First-principles data

[PBEsol] PuSi (space group F-43m) (remark: not the ground state): formation energy = 0.72 eV/atom
[Stillinger-Weber (force field)] rhombohedral Cd₇S₂Se₂Te₃ (space group R3m, No. 160): lowest optical phonon at the zone centre (negative if imaginary) = 26.20 cm⁻¹
[r2SCAN] Ta3W3Mo2 (space group Immm), +1.2% uniaxial strain along [001]: lattice constant a = 3.198 Å, lattice constant b = 4.529 Å, lattice constant c = 18.31 Å, density = 16.11 g/cm³, mean distance to the nearest neighbour = 2.740 Å, shortest distance from Ta to its first shell of neighbours = 2.772 Å
[HSE06] monoclinic In₂Si₂O₇ (indium disilicate) (space group C2/m, No. 12), -4.5% biaxial strain in (010), no Poisson relaxation (remark: doubtful): hole mass (harmonic mean over directions) = 1.502 m_e
[rev-vdW-DF2] Ni2TeSe3 (space group C2/m): volume = 19.1 Å³/atom
[PBEsol] tetragonal Sn₂CuLu (space group P4/nmm, No. 129): bulk modulus = 79 GPa
[AM05] Hf6GaN (space group R-3): density of states within about 0.2 eV of the Fermi level = 0.775 states/eV per atom
[PBEsol] orthorhombic Mn₂FeSi₂ (space group Immm, No. 71), in the unit cell of FeTi₂Si₂: longitudinal speed of sound in a polycrystal = 5.218 km/s, transverse speed of sound in a polycrystal = 3.015 km/s, elastic Debye temperature = 418.2 K
[LDA] Hf7NbC2N2 (space group Pmm2) (remark: doubtful: it includes the strain energy of another functional's geometry): formation energy = -1.07 eV/atom
[r2SCAN] CdNb2O6 (space group C2/m), -1.2% biaxial strain in the (001) plane: onset of strong absorption (10 per μm) = 4.564 eV, reflectance at 589 nm = 14.68 %, refractive index at 589 nm = 2.242, extinction coefficient at 589 nm = 0.000, refractive index at 193 nm = 2.097, extinction coefficient at 193 nm = 1.466
[r²SCAN+D3(BJ)] monoclinic C₁₂H₈AgN₅O₃ (space group C2, No. 5): volume = 10.7 Å³/atom [measured: volume = 11.46 Å³/atom (293 K, diffraction)]
[PBEsol+DMFT] NiAs-type NbS (space group P63/mmc), at 7.5 GPa: largest lasting moment of a d shell in the paramagnet = 0.108 μB, largest instantaneous moment of a d shell = 1.687 μB, mass enhancement of the quasiparticles = 1.113
[HSE06] Ta3Zr2Fe2 (space group C2/m), -2.4% biaxial strain in the (001) plane: volume = 17.0 Å³/atom
[HISS] monoclinic Zr₂WSe₃Te₃ (space group Cm, No. 8), pressure: 4 GPa: density of states within about 0.2 eV of the Fermi level = 0.323 states/eV per atom
[HSE06] wurtzite zinc telluride (space group P6₃mc, No. 186), ε_biax = -2.4% in the (101̄0) plane: theoretical smallest direct gap = 2.170 eV, hole mass (harmonic mean over directions) = 0.303 m_e, energy relative to the unstrained cell = 10.32 meV/atom, mean in-plane stress, positive in tension = -2.555 GPa [measured: ZnTe (P63mc): band gap = 2.3 eV (nanostructure, micro-photoluminescence of single nanowires at room temperature); unstrained ZnTe (phase not stated): hole mass = 0.6 m_e (directional geometric average mass)]
[r2SCAN] hexagonal CrMnP₂ (space group P6₃/mmc, No. 194), in the unit cell of MnWP₂: magnetic moment = 1.22 μB/atom
[GAM] Gd3Pt2In3 (space group P-62m): theoretical band gap = 0.00 eV
[PBEsol] RuTi4Al5 (space group P4/mmm): formation energy = -0.44 eV/atom
[MS-B86bl] tetragonal Bi₂PbMg (space group P4/mmm, No. 123): volume = 28.8 Å³/atom
[PBEsol] rhombohedral SmKO₂ (space group R3̄m, No. 166): density = 5.548 g/cm³, mean distance to the nearest neighbour = 2.457 Å, lattice constant a = 3.532 Å, lattice constant c = 18.40 Å, mean distance from the O site to its 6 nearest neighbours = 2.570 Å [measured: density = 5.45 g/cm³ (α-NaFeO2 type, X-ray density), a = 3.55, c = 18.55 Å (α-NaFeO2 type, X-ray powder diffraction)]
[r2SCAN] rhombohedral Ga₄In₃Sb₃As₄ (space group R3m, No. 160), ε_biax = -1% in the (101̄0) plane: strain normal to the (10-10) plane = 0.690 %
[r2SCAN] Sc3As2Se (space group P-3m1): density = 4.885 g/cm³, mean distance to the nearest neighbour = 2.710 Å, lattice constant a = 3.875 Å, lattice constant c = 9.506 Å, mean distance from the Se site to its 6 nearest neighbours = 2.812 Å
[r2SCAN] rhombohedral Zn₄Co₃ (space group R3̄m, No. 166): spin polarisation near the Fermi level = -53.26 %, largest spin moment on one atom = 2.057 μB, Poisson's ratio (Hill average) = 0.325, longitudinal speed of sound in a polycrystal = 4.816 km/s, transverse speed of sound in a polycrystal = 2.450 km/s, elastic Debye temperature = 352.9 K
[BEEF-vdW] cubic SnSr₃S (space group Pm3̄m, No. 221): formation energy = -1.12 eV/atom